{"compound": "hexagonal zinc indium sulfide", "space_group": "P6₃mc", "method": "HSE06@PBE", "calculated max. energy gap near EF [eV]": 1.249, "calculated energy gap between occupied and unoccupied states [eV]": 1.249, "measured": "band gap 2.4 eV (hexagonal, powder, UV-vis diffuse reflectance)"}
{"compound": "cubic ZrS₂ (zirconium disulfide)", "space_group": "Fd-3m", "system": "(001) facet, film thickness 5.1 Å", "method": "HSE", "calculated energy gap [eV]": 2.2, "measured": "bulk ZrS2 (P-3m1): band gap 1.7 eV"}
{"compound": "hexagonal CsCoF₃", "space_group": "P6₃/mmc", "system": "(11-20) facet, film thickness 6.2 Å", "method": "GGA-PBEsol", "net spin moment [μ_B/atom]": 0.6}
{"compound": "rhombohedral ScZrP₂", "space_group": "R-3m", "system": "Hf_{Zr}, 1 in every 7 substituted", "method": "r²SCAN", "N(E) within ~0.4 eV of EF [states/eV per atom]": 0.349}
{"compound": "tetragonal MnCo₂Sn", "space_group": "P4/mmm", "system": "neutral Co_{Mn}, simulation box of 32 atoms", "method": "PBEsol+DMFT", "max. long-lived d moment (PM state) [μ_B]": 3.626, "largest instantaneous d-shell moment m_inst [μ_B]": 3.763}
{"compound": "tetragonal Ti₃TaCoAl₅", "space_group": "P4mm", "system": "neutral V_{Ta}, simulation box of 40 atoms", "method": "optPBE-vdW", "remark": "doubtful", "net magnetic moment of the simulation cell (spin only) [μ_B]": 0.536}
{"compound": "rhombohedral Bi₃InO₆", "space_group": "R-3", "system": "As_{O} (4-fold site), 1 in every 24 substituted", "method": "evGW0@r2SCAN", "calculated energy gap between occupied and unoccupied states [eV]": 1.362}
{"compound": "tetragonal Mg₂Cd₂S₂TeSe", "space_group": "P4/mmm", "method": "LDA", "calculated energy gap [eV]": 0.0}
{"compound": "orthorhombic ScGe₃", "space_group": "Cmcm", "system": "neutral Bᵢ, simulation box of 32 atoms", "method": "r²SCAN", "N(E) within ~0.4 eV of EF [states/eV per atom]": 0.268}
{"compound": "Mg4Ag2Cu", "space_group": "R-3m", "method": "r²SCAN", "cell parameter a [angstrom]": 4.578, "c lattice constant [angstrom]": 21.98}
{"compound": "tetragonal Np₂Se₅", "space_group": "P4₂/nmc", "system": "Sb_{Se} (4-fold site), 10% Sb-doped", "method": "GGA-PBEsol", "N(E) within ~0.4 eV of EF [states/eV per atom]": 1.900, "spin polarization around the Fermi energy [%]": 80.23, "net magnetic moment of the simulation cell (spin only) [μ_B]": 12.19, "maximum spin magnetic moment on a single atom [μ_B]": 3.228}
{"compound": "KIrF6", "system": "(11-20) film, about 8 Å thick (on the ordered crystal's own axes), with Br for the outermost F", "method": "HSE", "remark": "doubtful: the cells may be in different spin or electronic states, so their differences needn't come from the stated change", "ionization potential [eV]": 6.6}